| Compound | Symmetry | Case | expt. | Functional | Average volume per atom [Å^3/atom] |
|---|---|---|---|---|---|
| NiAs-type IrSb | - | - | - | HSE06 | 19.2 |
| rhombohedral ordered Cd<sub>0.6</sub>Mg<sub>0.4</sub>S<sub>0.2</sub>Te<sub>0.8</sub> | R3m, no. 160 | - | - | r2SCAN | 32.4 |
| cubic ZrPtGe | F-43m, no. 216 | P = 1.5 GPa | ZrPtGe (Pnma) at ambient pressure: volume = 16.91 Å³/atom (295 K, diffraction) | HSE06 | 19.2 |
| orthorhombic Cu<sub>2</sub>ZnSnS<sub>2</sub>Se<sub>2</sub> | Fmm2, no. 42 | - | - | r2SCAN+D3(BJ)-ATM | 21.1 |
| cubic Mn<sub>2</sub>FeGe | F-43m, no. 216 | - | - | MACE-MPA-0 (machine-learned potential) | 11.8 |
| orthorhombic V<sub>2</sub>Ir<sub>3</sub> | Immm, no. 71 | P = 12 GPa | - | r2SCAN | 13.3 |
| L10 FePt | P4/mmm, no. 123 | - | volume = 13.80 Å³/atom (diffraction) | r2SCAN | 14.0 |
| TiPd7 | Fm-3m | - | - | GFN1-xTB (tight binding) | 15.5 |
| tetragonal Nb<sub>2</sub>Pd | P4/nmm, no. 129 | - | - | HSEsol | 16.5 |
| orthorhombic Ti<sub>3</sub>TaNb<sub>2</sub>W<sub>3</sub>Al<sub>3</sub> | Imm2, no. 44 | - | - | PBEsol | 16.1 |
| monoclinic CoAgTe<sub>4</sub> | P2/m, no. 10 | P = 0.5 GPa | - | LDA | 23.8 |
| tetragonal Rh<sub>2</sub>ZnIn | P4/mmm, no. 123 | - | - | r2SCAN | 14.8 |
| trigonal V<sub>4</sub>CP<sub>2</sub>N | P-3m1, no. 164 | - | - | r2SCAN | 11.0 |
| tetragonal NiGaAs | P4/nmm, no. 129 | - | - | GAM | 15.7 |
| trigonal CaBe<sub>2</sub>P<sub>2</sub> | P-3m1, no. 164 | - | - | PET-OMat-S (machine-learned potential) | 16.1 |
| orthorhombic ordered Zr<sub>0.25</sub>Ti<sub>0.75</sub> | Cmcm, no. 63 | - | - | PET-OMat-S (machine-learned potential) | 18.9 |
| rhombohedral Cd<sub>3</sub>BeSeTe<sub>3</sub> | R3m, no. 160 | - | - | r2SCAN | 30.4 |
| trigonal CsMgSbBr<sub>6</sub> | P312, no. 149 | - | - | LDA | 36.4 |
| Be2CdS2Se | Cmc21 | - | - | r2SCAN | 18.3 |
| trigonal HfPt<sub>2</sub>S<sub>4</sub>Se<sub>2</sub> | P-3m1, no. 164 | - | - | rev-vdW-DF2 | 20.9 |
| orthorhombic Nb<sub>5</sub>V | Cmmm, no. 65 | - | - | PBEsol | 16.8 |
| cubic YAg<sub>2</sub>In | Fm-3m, no. 225 | - | volume = 20.66 Å³/atom (diffraction) | TM | 20.5 |
| rhombohedral TiF | R-3m, no. 166 | biaxially strained by -2% in the (0001) plane | - | rVV10 | 13.1 |
| Na2AlGaS4 | I-42m | - | - | vdW-DF-C09 | 19.4 |